DFT results

Formula & Space group & System & experimental value & Functional & Remark & Result \\
\hline
Fe2Co3Ni3 & P-4m2 & +4.5% shear strain between [110] and [001] & - & PBE & - & density of states N(E) averaged over approximately E_F ± 0.2 eV 0.735 states/eV per atom; spin polarization near the Fermi level -53.85 %; maximum atom-resolved spin moment 2.715 Bohr magnetons \\
ordered In₀.₂₅Al₀.₇₅P₀.₅Sb₀.₅ & R3m, #160 & - & - & LAK & doubtful: it includes the strain energy of another functional's geometry & formation energy per atom -0.4 eV atom⁻¹ \\
GaAlPN & Pmm2 & - & - & LDA & - & atomic volume 15 A^3/atom \\
ordered Cs₀.₅Rb₀.₅SnCl₃ & P4/mmm, #123 & - & - & PET-OMat-S (machine-learned potential) & - & lowest ω_opt(Γ) (< 0 if imaginary) -35.54 cm^-1 \\
β-Nb₂N & - & - & - & LDA & - & atomic volume 13 A^3/atom \\
L11 PdAg & R-3m & - & - & PBE & - & atomic volume 16 A^3/atom \\
TiWSi₄ & Amm2, #38 & (001) plane strained biaxially by -2.4% & - & PBE & - & density of states N(E) averaged over approximately E_F ± 0.2 eV 0.610 states/eV per atom; average in-plane normal stress (+ tensile, − compressive) -5.690 GPa \\
zinc-blende GaN & F4̄3m, #216 & (001) plane strained biaxially by +2.4% & - & GFN1-xTB (tight binding) & - & E_strain 6.719 meV atom⁻¹; average in-plane normal stress (+ tensile, − compressive) 3.416 GPa \\
NaAlSi & P4/nmm, #129 & (110) plane strained biaxially by +1% & unstrained NaAlSi (P4/nmm): volume 21.03 Å³/atom (diffraction) & LDA & - & atomic volume 20 A^3/atom \\
PbHf₃C₃Sn & P3m1, #156 & pressure: 6 GPa & - & PBEsol & - & density of states N(E) averaged over approximately E_F ± 0.2 eV 0.225 states/eV per atom \\
HfO₂ & P4₂/nmc, #137 & +0.8% [100] uniaxial strain & unstrained HfO2 (monoclinic, P21/c): band gap 5.7 eV & r2SCAN & - & computed VBM–CBM gap 5.2 eV \\
Cd₄SnSeTe₄ & P4mm, #99 & - & - & rev-vdW-DF2 & doubtful: the cell's symmetry or starting geometry may have kept it from a lower structure & ρ 7.340 g/cm3; average nearest-neighbour interatomic distance 3.181 Å; a-axis lattice constant 3.763 Å; c lattice constant 18.50 Å; mean distance d_avg of the 4 nearest atoms from the Cd site 3.167 Å \\